Computed values

| formula | symmetry | case | expt. | method | remark | result |
|---|---|---|---|---|---|---|
| Heusler Ni$_2$MnSi | - | - | - | SevenNet-l3i5 (machine-learned potential) | - | ΔE$_f$ -0.39 eV atom⁻¹ |
| Ti$_2$ZrBa$_3$O$_9$ | Pmm2, orthorhombic | - | - | r²SCAN | - | ΔE$_f$ -3.51 eV atom⁻¹ |
| Ti$_2$BiLiO$_6$ | Pmm2, orthorhombic | - | - | rSCAN | doubtful: it includes the strain energy of another functional's geometry | ΔE$_f$ -2.64 eV atom⁻¹ |
| ZrPN3 | Amm2 | - | - | PET-MAD-S 1.6 (machine-learned potential) | - | lowest Γ-point phonon frequency excluding acoustic modes (imaginary reported as negative) 47.08 cm-1 |
| Ni$_6$FeMn | P4/mmm, tetragonal | (110)-plane biaxial strain: -1.2% | - | PBEsol | - | magnetic moment per atom 1.23 μB per atom |
| Ti$_2$SiGe | C2/m, monoclinic | +2% biaxial strain parallel to (001), zero out-of-plane strain | - | PBEsol | - | density of states within about 0.2 eV of the Fermi energy 0.614 states/eV per atom; energy relative to the unstrained structure 10.17 meV/atom; mean in-plane normal stress in the tension-positive convention 6.065 GPa |
| L12 Cu$_3$Au | Pm$\bar{3}$m, cubic | (001)-plane biaxial strain: +1.6% | - | EAM (force field) | - | energy relative to the unstrained structure 2.904 meV/atom; mean in-plane normal stress in the tension-positive convention 2.111 GPa |
| tetragonal NbKO$_3$ | - | - | volume = 12.98 Å³/atom (diffraction) | PBEsol | - | mean atomic volume 12.8 Å^3/atom |
| TaMnP$_2$ | P$\bar{3}$m1, trigonal | - | - | MACE-MPA-0 (machine-learned potential) | - | bulk modulus B 157 GPa |
| B2 CuPd | - | under an applied pressure of 12 GPa | - | WC | - | average electron speed at the Fermi level 3.797 10⁵ m/s; direction-averaged Drude plasma frequency 6.270 eV; direction-averaged ρλ 7.958 10⁻¹⁶ Ω m² |
| Bi$_2$InAg | Immm, orthorhombic | +2% biaxial strain parallel to (001), zero out-of-plane strain | - | PBE | - | mean nearest-neighbor separation 3.054 angstrom; minimum first-shell distance around Bi 3.116 angstrom; first-shell Bi bond distance (max.) 3.611 angstrom |
| defect chalcopyrite Ga$_2$CdS$_4$ | I$\bar{4}$, tetragonal | - | - | MACE-MPA-0 (machine-learned potential) | - | isotropic shear modulus μ (Hill approximation) 22.56 GPa; modulus of elasticity (Hill average) 56.85 GPa; C11 60.83 GPa; C12 24.62 GPa; C13 32.45 GPa; C33 55.05 GPa |
| beta-quartz SiO$_2$ | - | shear strain of +2.25% between the [1$\bar{1}$00] and [11$\bar{2}$0] directions | unstrained SiO2 (P42/mnm): optical gap = 8.75 eV (single crystal, 290 K, optical absorption threshold) | PW91 | - | calculated minimum direct energy gap 5.924 eV |
| HfZr3O8 | P-4m2 | +2.25% biaxial strain in the (100) plane | - | PBE0@PBE | - | calculated band gap 6.82 eV |
| ZrSiSe | P4/nmm, tetragonal | at the lattice parameters of ZrSiS | ZrSiSe (tetragonal P4/nmm): bulk modulus = 80 GPa (298 K, Birch-Murnaghan fit, B0' = 16, high-pressure synchrotron XRD) | MACE-MPA-0 (machine-learned potential) | - | bulk modulus B 210 GPa |
| Au$_3$CsO$_2$ | P$\bar{3}$m1, trigonal | (10$\bar{1}$0)-plane biaxial strain: -1.5% | - | vdW-DF-cx | doubtful: it relaxed to a cell whose proportions differ from the given one's by over 8% | hole conductivity effective mass (directional harmonic mean) 0.433 mₑ; energy relative to the unstrained structure 1.357 meV/atom; mean in-plane normal stress in the tension-positive convention -0.658 GPa |
| BiPrSe$_2$Cl$_2$ | P4mm, tetragonal | at the lattice parameters of PrBiTe$_2$Cl$_2$ | - | PBE+D3(BJ) | - | magnetic moment per atom 0.33 μB per atom |
| Au$_6$Tl$_4$S$_5$ | P31m, trigonal | - | - | PET-OMat-S (machine-learned potential) | without LO-TO splitting | highest optical phonon frequency at Γ 340 cm-1 |
| Cu$_3$Co | Cmmm, orthorhombic | (001)-plane biaxial strain: +1.5% | - | PBEsol | - | maximum atom-resolved spin moment 1.351 μ_B; energy relative to the unstrained structure 4.916 meV/atom; mean in-plane normal stress in the tension-positive convention 4.835 GPa |
| GaInP$_2$ | R3m, rhombohedral | at the lattice parameters of InGaAs$_2$ | unstrained Ga0.5In0.5P (CuPt-ordered, R3m): band gap = 1.85 eV (298 K, ordered alloy, smallest gap observed) | PBEsol | doubtful: the gap is so narrow that the bands may be crossed or inverted | calculated minimum direct energy gap 0.107 eV |
| Ni3Sn-type Al$_3$La | - | - | - | PET-MAD-S 1.6 (machine-learned potential) | - | mean atomic volume 22.5 Å^3/atom |
| NiHfSi$_2$ | P4/mmm, tetragonal | - | - | PBE | - | density of states within about 0.2 eV of the Fermi energy 0.460 states/eV per atom; average electron speed at the Fermi level 5.068 10⁵ m/s |
| GaCuBSe$_4$ | I$\bar{4}$, tetragonal | - | - | MACE-MPA-0 (machine-learned potential) | - | bulk modulus B 42 GPa |
| Ti$_3$CaBa$_2$O$_9$ | Amm2, orthorhombic | - | - | WC | doubtful: it includes the strain energy of another functional's geometry | ΔE$_f$ -3.19 eV atom⁻¹ |